Calculated properties

formula; symmetry; system; method; remark; result; observed
SrCuNiP₂; C2; -; DFT-PBEsol; -; energy of formation -0.7 eV per atom; -
Ge₃Si₆C₅; R3m; at 3 GPa; rev-vdW-DF2; -; volume 13 Å³ per atom; -
ordered Si₀.₅Ge₀.₄Sn₀.₁; Imm2; -2.4% axial strain in the [001] direction; DFT-r2SCAN; -; "energy relative to the unstrained cell 4.477 meV/atom; uniaxial stress, positive in tension -2.559 GPa"; -
GeSiC; Ima2; at 4.5 GPa; DFT (LDA); -; density of states within about 0.2 eV of the Fermi level 0.381 states/eV per atom; -
CaCoIn; Pnma; -; DFT-PBEsol; -; volume 20 Å³ per atom; -
MgLa₂CrO₆; R3̄; -; r2SCAN+SOC; -; "density of states within about 0.2 eV of the Fermi level 0.509 states/eV per atom; largest spin moment on one atom 2.038 μB; largest orbital moment on one atom, in size 0.053 μB"; -
CSe₂ (carbon diselenide); P3̄m1; -; DFT-HSE06; doubtful: it includes the strain energy of another functional's geometry; energy relative to the Cmce structure 885.2 meV/atom; -
Mg₂LaAs₂; P3̄m1; +4.5% isotropic strain within the (0001) plane; DFT-r2SCAN; -; strain normal to the (0001) plane -3.485 %; -
UCo5Si3; P4/mmm; -; DFT-PBEsol; doubtful; "density of states within about 0.2 eV of the Fermi level 1.616 states/eV per atom; largest spin moment on one atom 1.387 μB"; -
CaPt₄In₂Sn; R3̄m; -; DFT-HSE06; -; energy of formation -0.7 eV per atom; -
RbTlSc₂Se₄; P6̄m2; -; DFT-PBEsol; -; mean electron mass 0.75 electron masses; -
C₅BCl₂MnO₅; Fdd2; at 3 GPa; optB88-vdW; doubtful; hole mass (harmonic mean over directions) 6.155 m_e; -
RuIr; P3̄m1; -2% isotropic strain within the (0001) plane; DFT-r2SCAN; -; volume 14 Å³ per atom; -
Sr₄CuAuSb₂; P4/mmm; -; vdW-DF3-opt2; -; "shear modulus (Hill average) 24.28 GPa; Young's modulus (Hill average) 60.69 GPa; elastic constant C11 71.68 GPa; elastic constant C12 30.75 GPa; elastic constant C13 19.42 GPa"; -
Ga₂Te₂S₃; C2/m; -; HSE06+D3; doubtful; mean electron mass 0.43 electron masses; -
Cs₂SI₂Br₄; I4/mmm; -; DFT-HSE06; -; computed smallest direct gap 2.261 eV; -
CrNbF₆; P4/mmm; non-spin-polarized; LAK; -; density of states within about 0.2 eV of the Fermi level 1.272 states/eV per atom; -
Ta₂NbW₂Mo₄; C2/m; -; DFT-r2SCAN; -; computed band gap 0.0 eV; -
Ti₂MnCdC; I4/mmm; in the Sc₂MnCdC lattice; GAM; -; "density of states within about 0.4 eV of the Fermi level 1.043 states/eV per atom; largest spin moment on one atom 3.599 μB"; -
MnTe (manganese(II) telluride); P4/nmm; in the CoTe lattice; r2SCAN+rVV10; -; net moment 1.5 μB per atom; -
Cu2InGaTe4; I-42m; -; PET-OMat-S (machine-learned potential); without LO-TO splitting; top optical phonon 201 cm⁻¹; -
BaPbUCoO6; P4/nmm; -; DFT-PBEsol; -; volume 14 Å³ per atom; -
9R-BaRuO3; R-3m; +2% biaxial strain in the (0001) plane; SevenNet-0 (machine-learned potential); -; volume 15 Å³ per atom; unstrained BaRuO3 (R-3m): volume 13.78 Å³/atom (diffraction)
IrCo2PtSi4; Pmmm; on the lattice of IrCo2NiSi4; DFT-r2SCAN; -; computed band gap 0.0 eV; -
Pt₃CuNiAl₃; I4mm; +2% isotropic strain within the (100) plane; EAM (force field); -; volume 15 Å³ per atom; -
ordered RhI₂.₅Br₀.₅; Cm; -; DD-r2SCANH+SOC; -; computed smallest direct gap 1.946 eV; -
ScBi₃Sb₂Te₉; P3m1; -; HSE06+D3; -; computed band gap 0.7 eV; -
Ca4PS2Cl; I4/mmm; -; DFT-PBEsol; -; volume 23 Å³ per atom; -
CsCl-type ruthenium aluminide; -; -; HISS+SOC; -; computed band gap 0.0 eV; band gap 0 eV (metallic, no gap)
Mg₂MnTeO₆; P1; all spins aligned parallel; DFT-HSE06; -; largest spin moment on one atom 4.554 μB; -
Ni2AgCu5; C2/m; -1% biaxial strain in the (010) plane; DFT-PBEsol; doubtful: the average over energy may be far from the value at the Fermi level itself, and can even change the other way; density of states within about 0.2 eV of the Fermi level 0.549 states/eV per atom; -
Cu₈Ga; I4/mmm; -; DFT-r2SCAN; -; volume 12 Å³ per atom; -